Simulation summary

Q: What does rev-vdW-DF2 give for PdMoTe4 (#164)?
A: The lattice constant a is 3.851 Å, the lattice constant c is 11.89 Å, the density is 7.747 g/cm³ and the mean distance to the nearest neighbour is 2.735 Å.

Task: estimate the PBEsol result for MgAl2TiO6 (#148).
Answer: volume 9.9 Å³/atom

Task: estimate the r2SCAN result for Zr2Mo2C3Si (#186).
Answer: volume 12.9 Å³/atom

Q: What does MACE-MPA-0 (machine-learned potential) give for MgCu5O6 (#8)?
A: The energy of formation is -0.91 eV/atom.

Task: estimate the GW (G₀W₀@PBE) result for α-LiAlO2 (R-3m) (+1% biaxial strain in the (0001) plane).
Answer: theoretical smallest direct gap 9.098 eV

Q: What does r2SCAN give for Ti2MoNbRu4 (#47)?
A: The density of states within about 0.2 eV of the Fermi level is 0.779 states/eV per atom.

Q: What does PET-OMAD-S (machine-learned potential) give for Cd5Hg3Te8 (#8)?
A: The shear modulus (Hill average) is 11.65 GPa, the Young's modulus (Hill average) is 31.82 GPa, the Poisson's ratio (Hill average) is 0.366, the longitudinal speed of sound in a polycrystal is 2.893 km/s, the transverse speed of sound in a polycrystal is 1.329 km/s and the elastic Debye temperature is 137.1 K.

Task: estimate the PBE result for Fe2ZrWO8 (#38) (remark: not the ground state).
Answer: largest spin moment on one atom 3.591 μB

Q: What does LDA give for Mo4S3Se5 (#6) (uniaxial [100] strain of +1%)?
A: The theoretical smallest direct gap is 1.134 eV.

Task: estimate the PBE+D3(BJ) result for WMoS4 (#187) (pressurized to 1 GPa) (remark: without LO-TO splitting).
Answer: top optical phonon 470 cm-1

Task: estimate the PBE result for rammelsbergite (NiAs2) (#58).
Answer: volume 16.7 Å³/atom
Measurements on it find a volume of 16.29 Å³/atom (diffraction).

Task: estimate the MACE-MPA-0 (machine-learned potential) result for RhPtO4 (Cmmm) (+0.75% uniaxial strain along [010]).
Answer: energy relative to the unstrained cell 0.578 meV/atom and uniaxial stress, positive in tension 2.139 GPa

Task: estimate the r2SCAN result for SnSi11 (#115).
Answer: lowest optical phonon at the zone centre (negative if imaginary) 70.61 cm⁻¹

Q: What does RPBE give for W4Se5Te3 (#156) (remark: doubtful: it includes the strain energy of another functional's geometry)?
A: The energy of formation is -0.22 eV/atom.

Task: estimate the r2SCAN result for ZrN (#194) (uniaxial [1-100] strain of -1%).
Answer: density of states within about 0.2 eV of the Fermi level 0.266 states/eV per atom, energy relative to the unstrained cell 1.783 meV/atom and uniaxial stress, positive in tension -4.508 GPa

Q: What does PBEsol give for NbWO4 (#65) (uniaxial [010] strain of +0.8%)?
A: The density of states within about 0.2 eV of the Fermi level is 0.481 states/eV per atom, the energy relative to the unstrained cell is 1.079 meV/atom and the uniaxial stress, positive in tension is 4.229 GPa.

Q: What does AM05 give for wurtzite AlSb (P63mc) (+2.25% biaxial strain in the (0001) plane)?
A: The hole mass (harmonic mean over directions) is 0.175 m_e.
When unstrained AlSb (F-43m) is measured, the hole mass is 0.4 m_e.

Task: estimate the MACE-MPA-0 (machine-learned potential) result for Ni6AuCu2Sn3 (#71) (biaxial ε∥ = +1%, (100) plane).
Answer: volume 14.0 Å³/atom

Q: What does GFN1-xTB (tight binding) give for SnSi7C8 (#8)?
A: The hole mass (harmonic mean over directions) is 1.166 m_e.

Q: What does PBEsol give for PtNiGeSi (#4)?
A: The density of states at the Fermi level is 0.387 states/eV per atom.

Q: What does PBEsol give for RuNbN2 (#123) (pressurized to 3 GPa)?
A: The theoretical band gap is 0.00 eV.

Q: What does PBEsol give for ZrTiNbN3 (#156)?
A: The density is 7.208 g/cm³, the mean distance to the nearest neighbour is 2.170 Å, the lattice constant a is 3.097 Å, the lattice constant c is 7.599 Å and the mean distance from the Nb site to its 6 nearest neighbours is 2.198 Å.

Task: estimate the MACE-MPA-0 (machine-learned potential) result for rhombohedral BiFeO3 (#161) (uniaxial [11-20] strain of -0.5%) (remark: not the ground state).
Answer: energy relative to the unstrained cell 0.131 meV/atom and uniaxial stress, positive in tension -0.637 GPa

Q: What does MACE-MPA-0 (machine-learned potential) give for Mg3Hg5O8 (#6)?
A: The bulk modulus is 86 GPa.

Task: estimate the PBEsol result for NiWO4 (P2/c) (+3% uniaxial strain along [100]) (remark: not the ground state).
Answer: volume 10.5 Å³/atom
In experiments on unstrained NiWO4 (P2/c), the volume is 10.65 Å³/atom (diffraction).

Task: estimate the PBEsol result for PtCoGeSi (#6) (pressurized to 7.5 GPa).
Answer: volume 13.2 Å³/atom

Task: estimate the SevenNet-l3i5 (machine-learned potential) result for Sb2Te3 (C2/c) (remark: doubtful: it includes the strain energy of another functional's geometry).
Answer: energy relative to the Pnma structure 85.80 meV/atom

Q: What does PET-MAD-S 1.6 (machine-learned potential) give for In4GaBi5 (#160)?
A: The shear modulus (Hill average) is 17.73 GPa, the Young's modulus (Hill average) is 45.60 GPa, the elastic constant C11 is 63.32 GPa, the elastic constant C12 is 23.67 GPa, the elastic constant C13 is 19.52 GPa and the elastic constant C33 is 67.18 GPa.

Q: What does revTPSS give for BaPbN2C2S2Cl2 (Pm) (-0.8% uniaxial strain along [010])?
A: The theoretical smallest direct gap is 3.156 eV.

Task: estimate the r2SCAN+D3(BJ) result for Hf3ZrS5Se3 (#8) (biaxial ε∥ = -1%, (100) plane).
Answer: volume 23.3 Å³/atom

Q: What does PET-OMat-S (machine-learned potential) give for MnRuPd2 (Pmmm) (remark: not the ground state)?
A: The energy of formation is 0.07 eV/atom.

Task: estimate the LDA result for CuTe2Cl (P21/c).
Answer: mean electron mass 0.59 m_e